First-principles data

crystal  symmetry  case  observed  functional  mean atomic volume [Å³ per atom]
InCd2AgSe4  #121  -  -  PET-OMAD-S+D3(BJ) (machine-learned potential)  26.8
Sc2O3  #167  -  Sc2O3 (Ia-3): volume 11.80 Å³/atom (diffraction)  CHGNet 0.3.0 (machine-learned potential)  11.9
Ta  Im-3m  -0.5% biaxial strain in the (111) plane  unstrained Ta (Im-3m): volume 18.01 Å³/atom (diffraction)  LAK  18.9
SrRu2Sn2  I4/mmm  -  -  MS2  22.5
Rh2Y5O12  #12  -  -  r²SCAN  13.1
PtBaK2O4  #119  -  -  SCAN  17.2
Ca2HFBr2  #115  -  -  MS2  20.5
Ag5PO4F2  #38  -1.5% [100] uniaxial strain  -  SevenNet-l3i5+D3(BJ) (machine-learned potential)  14.0